Task: estimate the r2SCAN meta-GGA result for Ag₃NbSeTe₃ (space group R3m).
Answer: formation energy -0.37 eV/atom

Task: estimate the HSE06 hybrid DFT result for Ti2FePdSb2 (space group I-42d) (at 2.5 GPa).
Answer: computed band gap 1.16 eV

Q: What does GGA-PBEsol give for Zn₂AlBiO₆ (space group R3)?
A: The volume is 10.7 Å³/atom.

Q: What does SCAN give for RbMnSb (space group P4/nmm)?
A: The volume is 31.5 Å³/atom.
Experimentally, it has a volume of 31.60 Å³/atom (diffraction).

Q: What does HSE06 hybrid DFT give for TiPtNiGa (space group F-43m)?
A: The density of states within about 0.2 eV of the Fermi level is 0.535 states/eV per atom and the mean Fermi velocity is 4.498 10⁵ m/s.

Q: What does SCAN+rVV10 give for L21 MnPd₂In ((001) plane strained biaxially by +1%)?
A: The density of states within about 0.2 eV of the Fermi level is 0.407 states/eV per atom, the mean Fermi velocity is 8.420 10⁵ m/s, the spin polarisation near the Fermi level is -17.29 % and the largest spin moment on one atom is 4.152 μB.
In experiments on unstrained MnPd2In (cubic, Fm-3m), the ordered moment is 4.3 μB (for Mn, 4.2 K).

Q: What does DFT-LDA give for C₂H₈N₆NiS₂ (space group P2₁/c) (at a pressure of 2 GPa) (remark: doubtful)?
A: The mean electron effective mass is 2.34 m_e.

Task: estimate the GGA-PBEsol result for Ti₂Ag (space group Cmmm).
Answer: net magnetic moment 0.23 μB/atom